1. Np₂Ir₃In (space group P6₃/mmc, no. 194): r2SCAN largest atomic moment 3.54 μB, magnetisation 0.00 T, size of the spin polarisation at Fermi level 0.0 %, lead of parallel spins over the best other order -10 meV per magnetic atom
2. Cs₂SnSe₃ (space group C2/m, no. 12): r2SCAN+rVV10 volume 39.3 Å³/atom [experimental value: volume = 41.20 Å³/atom (diffraction)]
3. zinc sulfide (space group R-3m, no. 166): r2SCAN+rVV10 volume 20.1 Å³/atom [experimental value: ZnS (10-layer polytype, P63mc): volume = 19.76 Å³/atom (diffraction)]
4. CuAuI₄ (space group C2/c, no. 15): PBE volume 42.1 Å³/atom
5. K2LiNbO4 (space group I-4): HSE06 theoretical least direct gap 6.08 eV
6. cesium platinide (space group P6₃/mmc, no. 194), spin-paired calculation: r2SCAN density 6.71 g/cm³, cohesive energy 2.43 eV/atom
7. SbAs₃S₆ (space group P1, no. 1): r2SCAN with spin-orbit coupling valley splitting of the valence edge in r2SCAN 0.000 meV
8. aluminum phosphate (space group C222, no. 21): HSE06 magnetic moment 0.00 μB/atom
9. HfGeTe₄ (space group Cmc2₁, no. 36): PBE density 6.58 g/cm³, energy above competing phases -7 meV/atom, cohesive energy 3.76 eV/atom [experimental value: density = 7.35 g/cm³ (orthorhombic, 113 K, X-ray density)]
10. ScZr₇Co₁₆In₈ (space group R3m, no. 160): r2SCAN volume 15.7 Å³/atom
11. FeZn (space group P4/mmm, no. 123): PBE largest atomic moment 2.42 μB, magnetisation 1.07 T, size of the spin polarisation at Fermi level 24 %, lead of parallel spins over the best other order 65 meV per magnetic atom
12. NaFePd₂ (space group Fm-3m, no. 225): r2SCAN theoretical band gap 0.00 eV